DFT results

| Compound | Symmetry | Case | measured | Method | Remark | Result |
|---|---|---|---|---|---|---|
| OI-HfO2 | - | (001) face, 5.0 Å slab | - | PBEsol | - | mean distance to the nearest neighbour 1.993 Å; distance between the film's outermost nuclei 4.186 Å; shortest distance between two atoms 1.934 Å |
| Nb2O5 | Pmmn, #59 | (010) face, 12.9 Å slab | Nb2O5 (phase not stated): ionisation energy = 7.79 eV | PBEsol | - | ionization energy 5.8 eV |
| GaB2N2As | Cm, #8 | neutral vacancy on the nitrogen sublattice (V_N) (4-fold site), 36-atom supercell, referenced to the pure elements | - | PBE | doubtful: it includes the strain energy of another functional's geometry | formation energy 3.4 eV |
| Li2VAlO4 | Pmmn | neutral V-on-Li antisite, 32-atom cell, from the pure elements | - | r²SCAN+rVV10 | - | formation energy 2.9 eV |
| NaLiGa8 | C2/m | neutral Li interstitial, 30-atom cell, from the pure elements | - | PBE | doubtful: it includes the strain energy of another functional's geometry | formation energy 0.0 eV |
| tetragonal CsO2 | - | (001) face, 10.7 Å slab | - | MACE-MPA-0 (machine-learned potential) | - | surface energy 0.2 J/m² |
| W2NbS6 | Cm, #8 | sheet, 2-layer stack | - | LDA | - | density of states within about 0.2 eV of the Fermi level 0.388 states/eV per atom |
| TaSiC2 | P63mc | - | - | PBE | - | density of states within about 0.2 eV of the Fermi level 0.357 states/eV per atom |
| ordered LiAlSi1.5Ge0.5O6 | P1, #1 | - | - | PBE+D3(BJ) | doubtful: it includes the strain energy of another functional's geometry | formation energy -2.6 eV per atom |
| Sr2TiSnO6 | P4/mmm | - | - | r2SCAN | - | formation energy -3.0 eV per atom |
| Ag3Mg | I4/mmm, #139 | (100) face, 4.1 Å slab | - | r2SCAN | doubtful: it includes the strain energy of another functional's geometry | surface energy 1.0 J/m² |
| ordered Cd0.6Zn0.4S0.6Se0.4 | R3m, #160 | (11-20) face, 4.0 Å slab | - | AM05 | - | electron affinity 3.4 eV |
| ordered SnS1.25Se0.75 | P1, #1 | phosphorus substituting for sulfur (P_S) (site 5 of 5), 1 in every 10 substituted | - | PBE+D3(BJ) | - | lattice constant a 3.752 Å; lattice constant b 6.459 Å; lattice constant c 12.19 Å; mean distance from the doped site to its 3 nearest neighbours 2.623 Å; change in volume per atom -1.421 % |
| ordered Mg0.5Zn0.5O | P3m1, #156 | manganese substituting for zinc (Mn_Zn) (site 1 of 3), 1 in every 9 substituted | - | PBE | - | lattice constant a 3.303 Å; lattice constant c 15.67 Å; mean distance from the doped site to its 4 nearest neighbours 2.051 Å; change in volume per atom 0.492 % |
| ordered W0.5Mo0.5Ge0.5Si1.5 | P4mm, #99 | (110) face, 6.8 Å slab | - | MACE-MPA-0 (machine-learned potential) | - | surface energy 1.8 J/m² |
| α-Si3N4 | - | neutral vacancy on the nitrogen sublattice (V_N) (site 2 of 4), 28 atoms/cell | undoped Si3N4 (P31c): optical gap = 5.6 eV (powder, diffuse reflectance edge) | PBEsol+D3 | - | computed widest gap near the Fermi level 2.303 eV; computed gap between filled and empty levels 0.000 eV |
| HgSnN2 | R3m | (11-20) surface, 7.1 Å film | - | PBE | - | electron affinity 4.8 eV |
| NiPtGeSi | Pmn21, #31 | - | - | PET-OMat-S (machine-learned potential) | - | volume 15 Å³ per atom |
| β-MgCl2 | - | sheet, 3-layer stack | - | rVV10 | - | ionization energy 8.2 eV |
| Cu2LaSi2 | I4/mmm, #139 | (100) face, 8.2 Å slab | - | PBEsol | - | surface energy 1.6 J/m² |
| MoHfN2 | P-6m2, #187 | - | - | PET-OMat-S (machine-learned potential) | without LO-TO splitting | highest zone-center phonon 597 cm⁻¹ |
| A7 Sb | - | (0001) face, 11.0 Å slab | Sb (rhombohedral, R-3m): work function = 4.6 eV | PBE+SOC | - | work function 4.4 eV |
| 1T-PtSe2 | - | sheet, 4-layer stack | - | r²SCAN+SOC | doubtful | work function 4.8 eV |
| Ga5P2As3 | R3m | S substituting for P (site 2 of 2), 1 in 8 | - | PBEsol | - | lattice constant a 3.959 Å; lattice constant c 48.15 Å; mean distance from the doped site to its 4 nearest neighbours 2.474 Å; change in volume per atom 0.823 % |